According to GGA-PBE, Rb4Si2GeCS2 in Cm, monoclinic (+2.4% uniaxial strain along [100]) has a mean electron effective mass of 0.25 electron masses.
According to GGA-PBEsol, In5ScN6 in P31m, trigonal (on the lattice of In5AlN6) has a mean electron effective mass of 0.14 electron masses.
At the r²SCAN level, Ga2AlAs2Sb in P3m1, trigonal (remark: doubtful: the gap is so narrow that the bands may be inverted) shows a mean electron effective mass of 0.06 electron masses.
According to GGA-PBE, Ba2TiSnO6 in P4/mmm, tetragonal (-0.5% biaxial strain in the (001) plane) has a mean electron effective mass of 0.29 electron masses.
At the r²SCAN level, wurtzite ZnTe in P63mc shows a mean electron effective mass of 0.12 electron masses. In experiments on ZnTe (F-43m), the electron mass is 0.13 m_e.
According to GGA-PBE, TiO2 (titanium dioxide) in P4_2/nmc, tetragonal has a mean electron effective mass of 0.72 electron masses. When TiO2 (anatase, I41/amd) is measured, the electron mass is 1 m_e (single crystal).
According to GGA-PBE, MgZnO2 in P3m1 (+1.6% biaxial strain in the (0001) plane, other dimensions held) has a mean electron effective mass of 0.27 electron masses.
At the rev-vdW-DF2 level, Ge8SSe7 in Cm, monoclinic shows a mean electron effective mass of 0.24 electron masses.
According to rSCAN, TiSn2PtSe8 in C2/m, monoclinic (remark: doubtful: the gap is so narrow that the bands may be inverted) has a mean electron effective mass of 0.30 electron masses.
At the GGA-PBE level, HfZr3O8 in Amm2, orthorhombic (-1.5% biaxial strain in the (001) plane, other dimensions held) shows a mean electron effective mass of 0.88 electron masses.
According to PBE+D3(BJ), W3MoS8 in Imm2 (-3% uniaxial strain along [100]) (remark: doubtful) has a mean electron effective mass of 0.50 electron masses.
At the GFN1-xTB (tight binding) level, W2Mo2S7Se in P3m1, trigonal (-1.5% biaxial strain in the (0001) plane, other dimensions held) shows a mean electron effective mass of 1.18 electron masses.